DFT results

compound	space group	case	measured	functional	remark	result
Pr2SiO4(CN2)	P-1	-	-	r2SCAN+rVV10	-	modulus of elasticity in shear 49 GPa; elastic modulus 125 GPa
Mg3Zn2Ga3	Pmmm	-	-	DFT (r2SCAN)	-	volume 17.4 Å³ per atom
γ-TeO2	P212121	-	TeO2 (P43212): bulk modulus 45.3 GPa (single crystal, 303 K, resonant ultrasound spectroscopy)	DFT (r2SCAN)	-	bulk modulus B_0 28 GPa
NaCl-type yttrium arsenide	-	temperature: 300, grain: 20	-	DFT (r2SCAN)	without scattering by electrons; metallic, and in good metals electrons carry most of the heat; the lattice part leaves out scattering by electrons, so may be too high	maximum directional lattice thermal conductivity at 300 K from the Boltzmann transport equation with r2SCAN 38.26 W/mK; direction-averaged phonon thermal conductivity of the isotopically pure crystal at 300 K from the Boltzmann transport equation with r2SCAN 38.26 W/mK; BTE-calculated LTC along the a axis at 300 K using r2SCAN 38.26 W/mK; κ_L along b at 300 K (r2SCAN, phonon BTE) 38.26 W/mK; phonon thermal conductivity along the c axis at 300 K from r2SCAN Boltzmann transport calculations 38.26 W/mK
Mg3GaN	Pm-3m	-	-	DFT (r2SCAN)	-	D_calc 3.37 g cm⁻³; formation energy ΔE_cp relative to the most competing phases 91 meV atom⁻¹; cohesive energy (E_coh) 3.00 eV/atom; DOS(E_F) 0.27 per eV per atom
A15 Mo3Ir	-	-	-	DFT (r2SCAN)	-	heat of formation -0.10 eV/atom
PdPt4	I4/m	-	-	DFT (r2SCAN)	the magnetic order is undecided	largest local moment 0.20 Bohr magnetons; magnetization 0.14 T; absolute value of the spin polarization at E_F 6 %; E(lowest non-FM order) − E(FM) 0.0 meV per magnetic atom
Ge2TeSe	R3m	temperature: 300	Ge2TeSe (alloy, R3m): thermal conductivity 1 W/(m K) (300 K, less the electrons' part)	Boltzmann equation in r2SCAN+rVV10	-	average κ_L at 300 K (BTE, r2SCAN) 2.37 W/mK; minimum over directions of the lattice thermal conductivity κ_l at 300 K from r2SCAN Boltzmann transport 1.37 W/mK; highest-to-lowest directional ratio of lattice thermal conductivity κ_l at 300 K obtained by solving the BTE with r2SCAN force constants 2.09; mean relative phonon linewidth at 300 K (BTE, r2SCAN) 2.60 %; fraction of the phonon thermal conductivity carried by interband tunneling at 300 K (r2SCAN BTE) 7.00 %